Computed values

compound  space group  system  functional  remark  result  expt.
Ag2CuAl2  Immm  neutral missing copper atom, pure-element reservoirs, 35-atom supercell  DFT-PBE  doubtful  E_form 0.45 eV  -
HfO2  P42/nmc  (1 0 0) surface, slab thickness = 7.2 Å  DFT (LDA)  -  E_vac − E_VBM 6.19 eV  -
HfZrTi2O8  Cm  -  DFT-HSE06  -  theoretical widest gap in the density of states around E_F 4.447 eV; theoretical HOMO-LUMO energy gap ΔE_HL 4.447 eV  -
FeB-type LaSi  -  (0 1 0) surface, slab thickness = 5.9 Å  DFT-PBEsol  -  surface formation energy 1.07 J/m^2  -
FeAl  -  (110) slab, approx. thickness 8 Å, Co instead of the outermost Al  DFT-r2SCAN  -  net magnetization 1.67 Bohr magnetons per atom  -
MnFe6  C2/m  -  DFT-PBE  doubtful  mean atomic volume 10.9 A^3/atom  -
MoSe2  -  sheet  DFT-HSE06  -  electron affinity χ 3.64 eV  -
brownmillerite Sr2In2O5  -  -  DFT-PBEsol  -  unit cell dimension a 15.71 Å; b-axis length 6.051 Å; lattice parameter c 5.817 Å  a = 15.84, b = 6.049, c = 5.81 Å (diffraction, on the paper's own axes)
CrB4  Immm  (1 1 0) surface, slab thickness = 7.3 Å  DFT-PBEsol  -  DOS near E_F (about ±0.2 eV) 0.389 states/eV per atom  -
vacancy-ordered double perovskite Cs2SnI6  -  -  DFT-PBEsol  -  unit cell dimension a 11.56 Å; D_calc 4.931 g/cm³; average nearest-neighbor distance 3.142 Å; mean bond length at the Cs site for 12-fold coordination 4.086 Å  a = 11.628 Å (cubic vacancy-ordered perovskite, powder XRD)
WMo3  Immm  -  DFT-PBE  -  DOS near E_F (about ±0.2 eV) 0.557 states/eV per atom; average electron speed at the Fermi level 7.317 10⁵ m/s  -
WReS4  Cm  -  PBE+D3(BJ)  -  mean interlayer d-spacing 6.034 Å  -
Zn5S3Te2  C2  (1 0 0) surface, slab thickness = 4.5 Å  DFT-r2SCAN  -  electron affinity χ 3.66 eV  -
SrBiO2Cl  Cmcm  Se substituting for Cl, 16.7% Se  DFT-r2SCAN  -  total spin magnetic moment of the cell 1 μB; highest spin moment of any atom 0.519 μB  -
cubic perovskite BaZrO3  -  -  DFT-PBEsol  -  mean atomic volume 14.6 A^3/atom  volume = 14.73 Å³/atom (diffraction)
Ba2PCl  R-3m  (11-20) surface, 4.6 Å film  HSE06@PBE  -  E_vac − E_VBM 3.44 eV  -